First-principles data

When Cu$_2$La$_2$I (P$\bar{6}$m2) is calculated with DFT (PBE), the E$_{form}$ is -0.63 eV/atom.
We ran HSE06@PBE on Al$_3$GaPSbAs$_2$ (Amm2) ((001)-plane biaxial strain: +1.2%) (remark: doubtful: the k-points may have missed a band edge, or a crossing of bands) and found that its theoretical electronic band gap is 1.36 eV.
We ran rigid-ion Morse (force field) on GeSiO4 (Cmmm) (remark: without LO-TO splitting) and found that its highest-frequency Γ mode without LO–TO splitting is 1003 cm^-1.
When SnNiAu$_2$ (C2/m) (under 0.5 GPa pressure) is calculated with DFT (PBEsol), the near-Fermi-level density of states (DOS, window half-width ≈ 0.2 eV) is 0.633 states/eV per atom and the average Fermi velocity is 5.158 10⁵ m/s.
When HfCdP$_2$ (R3m) (under 1 GPa pressure) is calculated with DFT-LDA, the theoretical electronic band gap is 0.58 eV.
We ran DFT-LDA on GeGa2Te4 (I-4m2) and found that its near-Fermi-level density of states (DOS, window half-width ≈ 0.2 eV) is 0.587 states/eV per atom.
When Al$_9$Co$_3$Si (P6$_3$/mmc) is calculated with DFT (PBE), the average volume per atom is 13.8 Å³/atom.
When Cd2SSe (P4/mmm) (+1.6% uniaxial strain along [001]) is calculated with HSEsol, the theoretical lowest direct bandgap is 1.420 eV.
When ZrN (Fm-3m) is measured, the volume is 11.99 Å³/atom (diffraction). When ZrN (P63/mmc) is calculated with DFT-LDA, the average volume per atom is 11.5 Å³/atom.
When BiNbTa$_2$O$_{10}$ (Pm) is calculated with r2SCAN meta-GGA (remark: doubtful), the near-Fermi-level density of states (DOS, window half-width ≈ 0.4 eV) is 0.112 states/eV per atom.
When Nb$_2$AsP (Imm2) (+0.5% [100] uniaxial strain) is calculated with MACE-MPA-0 (machine-learned potential), the average volume per atom is 16.5 Å³/atom.
When Ni$_9$Pt$_2$Co (P4/mmm) is calculated with DFT (PBE), the magnetization M is 0.71 μB per atom.
In experiments on unstrained ZnTe (sphalerite type, F-43m), the density is 5.641 g/cm³ (298 K, X-ray diffraction). We ran DFT (PBEsol) on ZnTe ((001)-plane biaxial strain: +2.25%) and found that its density is 5.631 g/cm^3, its mean distance to the closest neighbouring atom is 2.645 angstrom, its minimum first-shell distance around Zn is 2.645 angstrom, its longest Zn bond length in the first coordination shell is 2.645 angstrom and its ε$_⊥$ (normal to the (001) plane) is -2.573 %.
We ran r2SCAN+D3(BJ) on Ge$_2$O$_3$H$_2$ (R$\bar{3}$) (strained +1.5% in shear between [11$\bar{2}$0] and [1$\bar{1}$00]) and found that its harmonic average of the effective mass of holes over crystal directions is 2.466 m0, its elastic strain energy is 0.083 meV/atom and its shear stress is 0.138 GPa.
When SnPbTe$_2$ (Pmma) ((001)-plane biaxial strain: -1%) is calculated with r2SCAN meta-GGA, the lattice parameter a is 7.812 angstrom, the b-axis lattice constant is 4.437 angstrom, the lattice parameter c is 7.836 angstrom, the density is 7.105 g/cm^3, the mean distance to the closest neighbouring atom is 3.218 angstrom and the minimum first-shell distance around Sn is 3.196 angstrom.
We ran PET-OMat-S (machine-learned potential) on AlMnY (P4/nmm) and found that its E$_{form}$ is -0.21 eV/atom.
We ran DFT (PBE) on BeSnAs2 (R3m) (remark: doubtful: the gap is so narrow that the bands may be crossed or inverted) and found that its theoretical electronic band gap is 0.03 eV.
When CsCl-type LiAg (Pm-3m) is calculated with RPBE (remark: doubtful), the average Fermi velocity is 9.041 10⁵ m/s.
When Al$_2$RhRu$_3$Ti$_2$ (P4/mmm) is calculated with DFT (PBE), the average volume per atom is 14.2 Å³/atom.
When NiIr$_2$Pd$_3$Si$_3$ (Pm) is calculated with SevenNet-l3i5 (machine-learned potential) (remark: without LO-TO splitting), the highest-frequency Γ mode without LO–TO splitting is 403 cm^-1.
When HfMoCAs (P3m1) is calculated with PET-OMAD-S (machine-learned potential), the average volume per atom is 14.1 Å³/atom.
We ran r2SCAN meta-GGA on GeC (P3m1) (remark: without LO-TO splitting) and found that its highest-frequency Γ mode without LO–TO splitting is 791 cm^-1.
We ran DFT (PBE) on a sheet of FeCl3 and found that its E$_{vac}$ − E$_{CBM}$ is 6.56 eV.
We ran DFT-LDA on Ta$_2$O$_5$ (Pmmn) (remark: doubtful: it includes the strain energy of another functional's geometry) and found that its total-energy difference E − E_Cm is -17.89 meV/atom.